{"formula": "β-GaS", "sg": "P6_3/mmc", "case": "free-standing 2D crystal, 2-layer", "xc": "PBEsol+D3(BJ)", "E_vac − E_VBM [eV]": 5.94, "experiment": "GaS (P63/mmc): ionisation energy 6.5 eV (ultraviolet photoemission in ultrahigh vacuum)"}
{"formula": "GaAlNP", "sg": "P3m1", "case": "(11-20) surface, 7.0 Å film", "xc": "HSE03", "E_vac − E_VBM [eV]": 5.59}
{"formula": "wurtzite ZnSe(10-10) surface", "case": "6.9 Å thick film", "xc": "GGA-PBE", "E_vac − E_VBM [eV]": 5.62, "experiment": "ZnSe (phase not stated): ionisation energy 6.82 eV (photothreshold)"}
{"formula": "perovskite LaLuO3(100) surface", "case": "5.9 Å thick film", "xc": "GGA-PBE", "E_vac − E_VBM [eV]": 5.06}
{"formula": "ordered InSe0.75S0.25", "sg": "Cm", "case": "free-standing 2D crystal, 2-layer", "xc": "HSE06@PBE", "remark": "doubtful", "E_vac − E_VBM [eV]": 6.06}
{"formula": "ordered Hf0.5Zr0.5O2(110) surface", "sg": "I4_1/a", "case": "7.1 Å thick film", "xc": "RPBE", "E_vac − E_VBM [eV]": 5.63}
{"formula": "monoclinic GaAlO3(100) surface", "case": "11.8 Å thick film", "xc": "GGA-PBEsol", "E_vac − E_VBM [eV]": 7.18}
{"formula": "SnGe2SeTe2(11-20) surface", "sg": "P3m1", "case": "4.2 Å thick film", "xc": "GGA-PBEsol", "E_vac − E_VBM [eV]": 4.57}
{"formula": "ordered Sn0.25Si0.75(100) surface", "sg": "Pmma", "case": "4.0 Å slab, dangling bonds saturated with H", "xc": "GGA-PBE", "E_vac − E_VBM [eV]": 4.84}
{"formula": "SrH2", "case": "film, in (001) orientation,, roughly 14 angstroms thick", "xc": "HSE06 hybrid DFT", "E_vac − E_VBM [eV]": 4.81}
{"formula": "Ge2PBr", "case": "neutral point defect V_Ge (5-fold site) in a sheet, 32-atom simulation cell, biaxially strained in-plane by +2%", "xc": "GGA-PBE", "remark": "doubtful", "E_vac − E_VBM [eV]": 5.36}
{"formula": "AlB2P3", "sg": "Cmc21", "case": "(110) surface, 5.2 Å film", "xc": "r2SCAN+D4", "E_vac − E_VBM [eV]": 5.67}